When AlBP2 [P3m1] (at 2.5 GPa) is calculated with PBEsol+D3(BJ), the cell volume per atom is 15.1 Å³/atom. We ran DFT-HSE06 on Ag₃AuSe₂ [No. 155] (+2% uniaxial strain along [11-20]) and found that its calculated band-gap energy is 0.63 eV. In experiments on unstrained Ag3AuSe2 (I4132), the band gap is 0.9 eV (powder, diffuse reflectance). We ran DFT (LDA) on gallium sesquisulfide (Ga₂S₃) [No. 167] and found that its cell volume per atom is 17.6 Å³/atom. Experimentally, Ga2S3 (Cc) has a volume of 21.34 Å³/atom (294 K, diffraction). When CeAu₂In [No. 225] is calculated with DFT-PBEsol, the a-axis length is 7.000 Å, the ρ_calc is 12.56 g/cm^3 and the mean nearest-neighbour (NN) spacing is 3.031 Å. As measured, it has a = 7.09 Å (diffraction). We ran OFR2 on vanadium monophosphide (VP) [No. 187] (remark: doubtful: it includes the strain energy of another functional's geometry) and found that its formation energy is -0.83 eV/atom. In the lab, VP (P63/mmc) shows a formation enthalpy of -255.2 kJ/mol (298 K). When Cd₂Sn₂P₃Sb [No. 5] is calculated with DFT-HSE06, the formation energy is -0.12 eV/atom. When Gd2BiO2 [I4/mmm] (-0.5% uniaxial strain along [001]) is calculated with DFT-PBEsol, the a-axis length is 3.874 Å, the c is 13.42 Å, the ρ_calc is 9.157 g/cm^3, the mean nearest-neighbour (NN) spacing is 2.500 Å, the distance from gadolinium to the closest atom in its first coordination shell is 2.242 Å and the first-shell Gd bond distance (max.) is 2.242 Å. Experiment gives unstrained Gd2BiO2 (I4/mmm) a = 3.918 Å (powder). When Cd₃Hg₂S₅ [No. 160] (-3% uniaxial strain along [0001]) is calculated with SevenNet-l3i5+D3(BJ) (machine-learned potential) (remark: without LO-TO splitting), the top zone-centre optical mode is 287 cm^-1. When BeZn₄S₃Te₂ [No. 160] (+2% biaxial strain in the (10-10) plane) is calculated with DFT-HSE06, the c is 49.93 Å, the ρ_calc is 4.525 g/cm^3, the mean nearest-neighbour (NN) spacing is 2.399 Å, the distance from zinc to the closest atom in its first coordination shell is 2.352 Å, the first-shell Zn bond distance (max.) is 2.649 Å and the out-of-plane strain normal to (101̄0) is -1.536 %. We ran DFT (LDA) on GaAl₂B₂N₅ [No. 44] and found that its average electron effective mass is 0.42 mₑ. When RhCu₂In [No. 65] is calculated with DFT-HSE06, the calculated band-gap energy is 0.00 eV. We ran Tersoff (force field) on GaN [R3m] and found that its cell volume per atom is 11.4 Å³/atom. When GaN (P63mc) is measured, the volume is 11.52 Å³/atom (diffraction). When Y4S2TeSeH4 [C2/m] is calculated with DFT-PBEsol, the cell volume per atom is 16.0 Å³/atom. When Cs₂SrMnI₂Br₄ [No. 139] is calculated with MACE-MPA-0 (machine-learned potential), the highest phonon frequency at q = 0 for the cell used in the calculation is 159.2 cm^-1. When CsRbCdSnCl₆ [No. 146] is calculated with AM05, the calculated smallest valence-to-conduction band gap at the same k-point is 2.558 eV. We ran DFT-r2SCAN on Cd₂Hg₃Te₅ [No. 160] (-1% biaxial strain in the (0001) plane) and found that its strain-induced change in total energy is 1.616 meV atom⁻¹ and its mean in-plane stress σ∥ (positive = tensile) is -0.739 GPa.